Simulation summary

With r2SCAN meta-GGA, we obtain for yttrium nickel boride (YNi2B2) (space group Fddd) a formation energy of -0.47 eV per atom.
With HSE06 hybrid DFT, we obtain for LuN4O2ScTa2 (space group Fmm2) a calculated smallest direct gap of 2.212 eV, a directional harmonic mean hole mass ⟨1/mh*⟩⁻¹ of 0.427 m₀ and a median optical transition energy E_med of 5.852 eV.
With r2SCAN meta-GGA, we obtain for LaNO2Ti (space group I212121) ((001) biaxial strain, ε = +2%) a unit-cell edge length a of 5.728 Å, a unit-cell parameter b of 5.744 Å, a c lattice constant of 7.684 Å, a theoretical density of 6.116 g cm⁻³, a mean nearest-neighbour distance of 2.104 Å and a distance from nitrogen to the closest atom in its first coordination shell of 1.959 Å.
With MACE-MPA-0 (machine-learned potential), we obtain for molybdenum gallium carbide (Mo2GaC) (space group P-6m2) a V/N of 12.8 Å3/atom.
With mTASK, we obtain for HfLaO6P (space group P312) (same cell size and shape as LaHfSbO6) (remark: doubtful: the run may have ended in a false, metastable or unconverged electronic or spin state) a directional harmonic mean hole mass ⟨1/mh*⟩⁻¹ of 3.459 m₀.
Calculations on Ir3Ag4Cu (space group P2/m) with MS1 yield a calculated energy gap of 0.00 eV.
With HSE06 hybrid DFT, we obtain for strontium lutetium fluoride (SrLuF5) (space group C2/c) a V/N of 13.5 Å3/atom.
Calculations on ordered CsCaP0.5As0.5 (space group P4mm) with r2SCAN meta-GGA yield a V/N of 36.1 Å3/atom.
Calculations on corundum-type Mg4O9Ta2 ((0001) biaxial strain, ε = -1.5%) with r2SCAN meta-GGA yield a V/N of 10.5 Å3/atom. Experiment gives unstrained Mg4O9Ta2 (P-3c1) a volume of 10.82 Å³/atom (diffraction).
Calculations on ordered K0.5Li0.5NbO3 (space group Amm2) with SevenNet-l3i5 (machine-learned potential) yield a formation energy of -2.42 eV per atom.
With HSE06 hybrid DFT, we obtain for C3N2V2Zr3 (space group I4/mmm) a calculated energy gap of 0.00 eV.
With r2SCAN+D3(BJ), we obtain for C10H18Br2N4S2Sn (space group P-1) (at 6 gigapascals) a distance from C to its farthest first-shell neighbor of 1.344 Å and a relative volume variation of -20.99 %.
With r2SCAN+rVV10, we obtain for CoGeNi3Si3 (space group R3) ((0001) biaxial strain, ε = -1.5%) a D(E) averaged from about 0.2 eV below to about 0.2 eV above EF of 0.309 states/eV per atom, an energy relative to the unstrained structure of 5.232 meV atom⁻¹ and an average in-plane normal stress (+ tensile, − compressive) of -5.121 GPa.
With DFT-LDA, we obtain for C4H8Cl2N8Zn (space group P21/c) (at 1.5 gigapascals) a conduction-band effective mass of 2.45 m₀.
With r2SCAN meta-GGA, we obtain for iridium rhodium selenide (Ir2RhSe8) (space group P-1) a V/N of 19.8 Å3/atom.
With DFT (PBEsol), we obtain for potassium tin hafnium selenide (K2SnHfSe4) (space group Imma) (remark: doubtful: the gap is so narrow that the bands may be inverted) a directional harmonic mean hole mass ⟨1/mh*⟩⁻¹ of 0.246 m₀.